Calculated properties

Formula & Space group & Case & lab value & Functional & B_0 [GPa] \\
\hline
Pd3Te2 & Cmcm, #63 & - & - & r²SCAN & 115 \\
ScPtSi2 & Pnma & - & - & r²SCAN & 135 \\
Zr4Tc & I4/m, #87 & - & - & r²SCAN & 108 \\
MgMn2SnO6 & R3 & - & - & r²SCAN & 173 \\
Na4Cu3FeO8 & C2/m, #12 & - & - & r2SCAN+U & 83 \\
V2MoRu & Fm-3m, #225 & - & - & r²SCAN & 259 \\
3R-silver cobaltite & - & NSP calculation & - & r²SCAN & 188 \\
NaZn(SO4)F & C2/c & - & - & r²SCAN & 71 \\
CuMn2(PO4)2 & P-1, #2 & - & - & r2SCAN+U & 88 \\
defect chalcopyrite zinc gallium telluride & - & - & ZnGa2Te4 (alloy, I-42m): bulk modulus = 39.8 GPa (295 K, diamond-anvil X-ray diffraction to 12.1 GPa) & r2SCAN+rVV10 & 37 \\
SrZnB2O5 & C2 & - & - & r²SCAN & 68 \\
Sr3TaSb3O & Pnma & - & - & r2SCAN+rVV10 & 37 \\
NaAgGa6 & P4/mmm, #123 & - & - & r²SCAN & 54 \\
In2Te2Se & Cc, #9 & - & - & r2SCAN+rVV10 & 24 \\
MnP-type palladium monosilicide & - & - & - & r²SCAN & 163 \\
Pr2SbO2 & I4/mmm, #139 & - & - & GGA-PBEsol & 70 \\
Mg2PdIn & F-43m, #216 & - & - & r²SCAN & 80 \\
AlSiSe3 & P-31m, #162 & - & - & r2SCAN+D4 & 35 \\
Li2SrBi2 & P4/nmm, #129 & - & - & r2SCAN+rVV10 & 34 \\
Dy4Ni3Ir & Pmm2, #25 & - & - & r²SCAN & 90 \\
ZnTaO3 & P-31m, #162 & - & - & r²SCAN & 90 \\
AcIn5 & P4/mmm, #123 & - & - & r²SCAN & 45 \\
ZnInAlS4 & I-4 & - & - & r²SCAN & 45 \\
CaMg2N2 & P-3m1 & - & - & r2SCAN+rVV10 & 113 \\
TaNi5Zn2 & P4/mmm, #123 & - & - & r²SCAN & 198 \\
BaAs2 & Pc, #7 & - & - & r2SCAN+rVV10 & 38 \\
Ba2Ag2ThSe5 & C2/m, #12 & - & - & r2SCAN+rVV10 & 45 \\
SrCu4Si & Cmmm, #65 & - & - & r²SCAN & 97 \\
Pd9Te4 & P21/c, #14 & - & - & r²SCAN & 108 \\
Ba2Zn3F10 & C2/m, #12 & - & - & r2SCAN+rVV10 & 81 \\
Pb4InTe5 & I4/mmm, #139 & - & - & r²SCAN & 42 \\
LiBeSb & P63mc, #186 & - & - & r²SCAN & 58 \\